rutile VO2 [P42/mnm], +1.5% uniaxial strain along [110] by DFT-r2SCAN → lattice parameter a 4.580 Å, cell length c 2.823 Å, density 4.651 g/cm³, average nearest-neighbor distance 1.914 Å, d_min(O–first shell) 1.909 Å, distance from O to its farthest first-shell neighbor 1.962 Å; vs experimental value: unstrained VO2 (C4 (rutile type), P42/mnm): density = 4.65 g/cm³; unstrained VO2 (VO2 (R), rutile, P42/mnm): a = 4.53, c = 2.869 Å (polycrystal)
monoclinic H4FeO2Cl2 [C2/m] by DFT-r2SCAN → lattice parameter a 7.189 Å, cell length c 3.584 Å, density 2.449 g/cm³, average nearest-neighbor distance 1.376 Å, cell angle beta (conventional cell) 97.38 °, d_min(Fe–first shell) 2.071 Å; vs experimental value: a = 7.352, b = 8.561, c = 3.637 Å (298 K, X-ray powder diffraction, on the paper's own axes), density = 2.39 g/cm³ (monoclinic, 298 K)
orthorhombic MgZn5O6 [C222] by DFT-r2SCAN → lattice parameter a 4.557 Å, lattice parameter b 13.67 Å, cell length c 4.568 Å, density 5.220 g/cm³, average nearest-neighbor distance 1.970 Å, d_min(O–first shell) 1.960 Å
monoclinic Ca2N2Br [C2/c], under biaxial strain of +0.5% in the (010) plane by DFT-r2SCAN → lattice parameter a 14.49 Å, lattice parameter b 3.920 Å, cell length c 6.573 Å, density 3.430 g/cm³, average nearest-neighbor distance 2.029 Å, d_min(Ca–first shell) 2.237 Å
PuOs2 [Fd-3m] by DFT-PBEsol → lattice parameter a 7.470 Å, density 19.90 g/cm³, average nearest-neighbor distance 2.793 Å; vs experimental value: a = 7.53 Å (diffraction); PuOs2 (MgZn2 type, P63/mmc): density = 19.2 g/cm³ (X-ray)
Sr4In3AuN4 [I4mm], -0.75% biaxial strain in the (001) plane by DFT-r2SCAN → lattice parameter a 5.334 Å, cell length c 16.81 Å, density 6.585 g/cm³, average nearest-neighbor distance 2.254 Å, d_min(Au–first shell) 2.109 Å, distance from Au to its farthest first-shell neighbor 2.109 Å
tetragonal Lu2BiO2 [I4/mmm], at 16 GPa by DFT-r2SCAN → lattice parameter a 3.652 Å, cell length c 12.38 Å, density 11.89 g/cm³, average nearest-neighbor distance 2.358 Å, d_min(O–first shell) 2.132 Å, distance from O to its farthest first-shell neighbor 2.132 Å; vs experimental value: Lu2BiO2 (ThCr2Si2 type, I4/mmm) at ambient pressure: a = 3.808, c = 13.056 Å (polycrystal, near-ideal composition, 99.3 mol% pure, powder XRD Rietveld)
Ti2Ir2Co2ZnGa [P-4m2] by DFT-r2SCAN → lattice parameter a 4.240 Å, cell length c 5.960 Å, density 11.36 g/cm³, average nearest-neighbor distance 2.585 Å
tetragonal Ba4SbTe2I [I4/mmm] by DFT-r2SCAN → lattice parameter a 7.076 Å, cell length c 14.30 Å, density 4.885 g/cm³, average nearest-neighbor distance 3.476 Å
orthorhombic ZrTiTa2N4 [Pmm2], under biaxial strain of +1% in the (001) plane by DFT-r2SCAN → lattice parameter a 3.036 Å, lattice parameter b 5.516 Å, cell length c 5.202 Å, density 10.62 g/cm³, average nearest-neighbor distance 2.192 Å, d_min(Ti–first shell) 2.212 Å
orthorhombic SrNiS2O [Cmcm] by DFT-r2SCAN → lattice parameter a 5.144 Å, lattice parameter b 11.74 Å, cell length c 5.673 Å, density 4.389 g/cm³, average nearest-neighbor distance 2.221 Å
Sr2YBiO2Te3 [Cm], -2.4% biaxial strain in the (001) plane by DFT-HSE06 → lattice parameter a 13.98 Å, lattice parameter b 4.178 Å, cell length c 9.698 Å, density 6.062 g/cm³, average nearest-neighbor distance 2.483 Å, d_min(Y–first shell) 2.028 Å